DFT results

Rh4ScY3 (space group Im-3m)
functional: r2SCAN+SOC
density of states within about 0.2 eV of the Fermi energy: 0.425 states/eV per atom

Te (space group Pmma)
functional: r2SCAN
density of states within about 0.2 eV of the Fermi energy: 0.529 states/eV per atom
total-energy difference E − E_C2/m: 6.72 meV per atom

beta-MnO2 (space group P42/mnm)
functional: LDA
density of states within about 0.2 eV of the Fermi energy: 0.250 states/eV per atom
largest local spin magnetic moment μ_spin: 2.577 Bohr magnetons
experimental value: ordered moment 2.34 μB (rutile, for Mn, neutron scattering)

Au3Pd3Sn2 (space group Pmm2), under an applied pressure of 8 GPa
functional: PBEsol
density of states within about 0.2 eV of the Fermi energy: 0.376 states/eV per atom

MoNbS3Se (space group P3m1), under an applied pressure of 4.5 GPa
functional: r2SCAN
density of states within about 0.2 eV of the Fermi energy: 0.423 states/eV per atom

BCoRu (space group Fmmm)
functional: LDA
density of states within about 0.2 eV of the Fermi energy: 1.052 states/eV per atom
spin polarization near E_F: -22.90 %
largest local spin magnetic moment μ_spin: 1.101 Bohr magnetons

GdHgInNa (space group P4/nmm)
functional: PBE
remark: doubtful
density of states within about 0.2 eV of the Fermi energy: 0.817 states/eV per atom
spin polarization near E_F: -37.21 %

C5Mo2V2W (space group R-3m), lattice fixed to that of V2WNb2C5
functional: WC
density of states within about 0.2 eV of the Fermi energy: 0.503 states/eV per atom

C3Si3Sn2 (space group Cm), [001] axis strained by +2.25%, remaining dimensions unchanged
functional: PBEsol
density of states within about 0.2 eV of the Fermi energy: 0.184 states/eV per atom
total energy per atom referenced to zero strain: 5.563 meV per atom
applied uniaxial stress (σ > 0 for tension): 4.973 GPa

CuPtSn2 (space group P-3m1), under biaxial strain of +2% in the (0001) plane
functional: WC
density of states within about 0.2 eV of the Fermi energy: 0.417 states/eV per atom
average Fermi velocity: 8.654 10⁵ m/s
total energy per atom referenced to zero strain: 8.152 meV per atom
average in-plane normal stress (+ tensile, − compressive): 3.136 GPa

In (space group Im-3m), -1% uniaxial strain along [111]
functional: MS2
density of states within about 0.2 eV of the Fermi energy: 0.449 states/eV per atom
average Fermi velocity: 15.77 10⁵ m/s
total energy per atom referenced to zero strain: 0.247 meV per atom
applied uniaxial stress (σ > 0 for tension): -0.183 GPa

Co4HfSc (space group F-43m)
functional: r2SCAN
density of states within about 0.2 eV of the Fermi energy: 1.010 states/eV per atom

Al2Mn2PbSn (space group P4mm)
functional: MS2
density of states within about 0.2 eV of the Fermi energy: 0.317 states/eV per atom
spin polarization near E_F: -54.13 %
largest local spin magnetic moment μ_spin: 1.854 Bohr magnetons

Pb4GeSn3 (space group P2), +2% uniaxial strain along [001]
functional: LAK
density of states within about 0.2 eV of the Fermi energy: 0.143 states/eV per atom

Ir
functional: vdW-DF
density of states within about 0.2 eV of the Fermi energy: 1.022 states/eV per atom
average Fermi velocity: 7.331 10⁵ m/s
arithmetic mean of the Voigt and Reuss shear moduli: 186.0 GPa
modulus of elasticity (Hill average): 464.9 GPa
elastic stiffness c11: 493.4 GPa
elastic stiffness c12: 217.7 GPa
experimental value: shear modulus 200 GPa, Young's modulus 520 GPa (polycrystal, annealed), C11 580 GPa (single crystal, 300 K), C12 242 GPa (single crystal, 300 K)

L12 LaSn3 (space group Pm-3m)
functional: rev-vdW-DF2
remark: doubtful
density of states within about 0.2 eV of the Fermi energy: 0.556 states/eV per atom
average Fermi velocity: 6.073 10⁵ m/s